How well do first-principles methods describe MgPt7 (Fm-3m)?

Lattice constant a: calculated: r2SCAN 7.866 Å | experiment: 7.824 Å (cubic)
Formation energy: calculated: r²SCAN+rVV10 -0.336 eV/atom; the RPA on formation and cohesion (on r²SCAN's orbitals) -0.34 eV/atom; PET-OMat-S (machine-learned potential) -0.33 eV/atom; PBE -0.325 eV/atom; optB86b-vdW -0.336 eV/atom; r2SCAN -0.348 eV/atom; PBEsol -0.328 eV/atom | experiment: -211.2 kJ/mol, or -0.2736 eV/atom (formation enthalpy, powder, 298 K, solution calorimetry in liquid tin)